Computed values

Crystal & Symmetry & System & Functional & Remark & Result & experiment \\
\hline
Ba3Ag5 & Cmcm & (010) surface, 11.6 Å film & HSE & - & WF 2.11 eV & - \\
CuInSTe & Cc & (010)-oriented surface, 12.4 Å film & HSE03 & - & electron affinity (EA) 3.97 eV & - \\
CaMg$_{5}$La$_{2}$ & I4/mmm & (100)-oriented surface, 7.4 Å film & GGA-PBEsol & - & DOS within ~0.2 eV of E$_{F}$ 1.049 states/eV per atom & - \\
CsZnI$_{3}$ & C2/m & - & HSEsol & - & calculated min. direct gap 4.141 eV & - \\
PdAuAl$_{4}$ & P4/mmm & (101)-oriented surface, 3.4 Å film & TM & doubtful: it includes the strain energy of another functional's geometry & surface energy γ 1.20 J/m2 & - \\
Sr$_{2}$RhPd$_{3}$In$_{4}$ & C222 & Cd dopant on an In site (CdIn) (site 2 of 3), 1 in 12 & r²SCAN & - & energy of substitution 0.41 eV & - \\
Gd$_{2}$Si$_{2}$O$_{7}$ & P2$_{1}$/c & neutral O vacancy (VO) (site 3 of 4), 44-atom cell & GGA-PBEsol & - & average nearest-neighbor outward relaxation at the defect site -0.034 Å; maximum atomic displacement in the host lattice 0.625 Å & - \\
BaCuZnAl & R3m & Cd dopant on an Al site (CdAl), 1 in 8 & r2SCAN+SOC & doubtful: it includes the strain energy of another functional's geometry & energy of substitution 0.39 eV & - \\
Hg4SSe2Te & I-42m & neutral Se-on-S antisite, 32-atom cell, from the pure elements & HSE & doubtful: it includes the strain energy of another functional's geometry & E$_{f}$ -0.19 eV & - \\
CoPtNi3 & R3m & (11-20) surface, 7.7 Å film & GGA-PBEsol & - & surface energy γ 2.38 J/m2 & - \\
GaMoO$_{4}$F & P4/nmm & - & HSE & - & ΔE$_{f}$ -2.10 eV/atom & - \\
BaZnCl$_{4}$ & Pbcn & - & r²SCAN & - & a-axis length 6.511 Å; lattice parameter b 15.39 Å; c 6.872 Å & a = 6.49, b = 15.374, c = 6.824 Å (diffraction, on the paper's own axes) \\
Sc$_{6}$Se$_{5}$S & C2/m & (010)-oriented surface, 11.4 Å film & r²SCAN & - & DOS within ~0.2 eV of E$_{F}$ 0.307 states/eV per atom & - \\
1T-TiSe$_{2}$ & - & Lu dopant on a Ti site (LuTi), 11.1% Lu & vdW-DF & - & DOS within ~0.4 eV of E$_{F}$ 0.243 states/eV per atom & - \\
IrIn$_{3}$ & Cmcm & neutral In vacancy (VIn) (12-fold site), 24-atom cell, In-rich & r²SCAN & - & E$_{f}$ 1.20 eV & - \\
alpha-HgS & - & Ge dopant on a S site (GeS), 1 in 12 & MACE-MPA-0 (machine-learned potential) & doubtful: it includes the strain energy of another functional's geometry & energy of substitution 1.36 eV & - \\